Simulation summary

C3 Ge2 Si3 Sn2 [P3m1, no. 156] | DFT (PBE) | density of states within about 0.4 eV of the Fermi level 0.113 states/eV per atom
Ni1 Pt1 Sn2 Zr2 [R3m, no. 160], V<sub>Sn</sub><sup>0</sup> (10-fold site), 24-atom host supercell, chemical potentials taken from the elemental phases | DFT (PBEsol) | formation energy 4.9 eV
Al1 B4 Mg1 [Immm, no. 71], Cd<sub>Al</sub>, 1-in-4 replacement | MACE-MPA-0 (machine-learned potential) | substitution energy 2.5 eV
Ag1 As2 La1 Zn1 [P3m1, no. 156] | PBE+D3(BJ) (remark: doubtful: it includes the strain energy of another functional's geometry) | formation energy -0.7 eV/atom
Hf2Zr3CN4 [R-3m] | MACE-MPA-0 (machine-learned potential) | elastic constant C44 165.4 GPa | Poisson's ratio (Hill average) 0.258
hexagonal perovskite caesium magnesium chloride, V<sub>Mg</sub><sup>0</sup>, 30 atoms/cell | DFT-LDA (remark: doubtful: the moment doesn't fit the electron count, so bands are partly filled on this k-mesh) | computed widest gap near the Fermi level 4.876 eV | computed gap between filled and empty levels 0.000 eV; vs observed: undoped CsMgCl3 (P63/mmc): band gap = 8.5 eV
B2 O7 Sr1 Ti1 Y1 [R3, no. 146] | DFT (PBEsol) | largest spin moment on one atom 0.789 μB
tetragonal yttrium oxide chloride(100) slab, d<sub>slab</sub> = 5.9 Å | PBE0@PBE | electron affinity 2.5 eV
Zn5S3Te2 [C2] | r2SCAN meta-GGA (remark: doubtful: it includes the strain energy of another functional's geometry) | formation energy -0.8 eV/atom
Ga2NP [R3m], neutral H interstitial, 28-atom cell, from the pure elements | PBEsol+D3 (remark: doubtful: it includes the strain energy of another functional's geometry) | formation energy -0.1 eV
Ge1 Si3 Ti3 W1 [Pm, no. 6], V<sub>Ti</sub><sup>0</sup> (next to 2 Ge, 4 Si and 6 Ti), 32 atoms/cell | r2SCAN meta-GGA | mean outward shift of the defect site's first shell of neighbours -0.056 Å | largest shift of a host atom 0.200 Å
Co3 Rh1 [P-6m2, no. 187], Pd<sub>Rh</sub>, 11.1% Pd doping | DFT (PBEsol) | density of states within about 0.4 eV of the Fermi level 1.097 states/eV per atom | spin polarisation near the Fermi level -29.96 % | net spin moment of the cell 49.89 μB | largest spin moment on one atom 1.748 μB
Al1 As6 B4 Ga1 [Cm, no. 8] | PET-OMat-S (machine-learned potential) | volume 17 Å³/atom
Ca4 O1 P1 Sb1 [I4mm, no. 107] | HSEsol | computed band gap 1.9 eV
trigonal Te [P3121], (0001) surface, 17.9 Å film | rSCAN (remark: doubtful: it includes the strain energy of another functional's geometry) | surface energy 0.5 J/m2
Al2 As1 Ga1 P2(100) slab [Imm2, no. 44], d<sub>slab</sub> = 11.7 Å | DFT (PBEsol) | computed smallest direct gap 1.315 eV
B2 C4 Sc3 Zr1 [Amm2, no. 38] | DFT-LDA (remark: doubtful: it includes the strain energy of another functional's geometry) | formation energy -0.7 eV/atom
Al1 N4 Sc2 Y1(11-20) slab [R3m, no. 160], d<sub>slab</sub> = 8.0 Å | DFT-LDA | electron affinity 2.4 eV
Bi1 Sb1 Te3 [C2/m, no. 12], freestanding sheet, 1-layer | PBE+D3(BJ) | cleavage energy 0.5 J/m2
Al6 Pd1 Zn1 [Pmmm, no. 47], O<sub>i</sub><sup>0</sup>, 32 atoms/cell | DFT (PBEsol) | density of states within about 0.4 eV of the Fermi level 0.342 states/eV per atom
Mo4 S5 Te3 [P3m1, no. 156], vanadium-for-molybdenum substitution (site 4 of 4), 1-in-16 replacement | MACE-MPA-0+D3(BJ) (machine-learned potential) | substitution energy -0.1 eV
alpha-Si3N4 [P31c], neutral Si vacancy (site 2 of 2), 28-atom cell | DFT (PBEsol) (remark: doubtful) | largest spin moment on one atom 0.592 μB
Cd2 S3 Te1 Zn2 [P3m1, no. 156] | Stillinger-Weber (force field) | shear modulus (Hill average) 34.62 GPa | Young's modulus (Hill average) 91.01 GPa | elastic constant C11 142.7 GPa | elastic constant C12 65.64 GPa | elastic constant C13 50.94 GPa | elastic constant C33 120.3 GPa
Mo1 S2 Se2 W1 [P3m1, no. 156], Te<sub>S</sub> (next to 3 Mo), 1-in-8 replacement | PBE+D3(BJ) | lattice constant a 3.231 Å | lattice constant c 12.66 Å | mean distance from the doped site to its 3 nearest neighbours 2.695 Å | change in volume per atom 2.889 %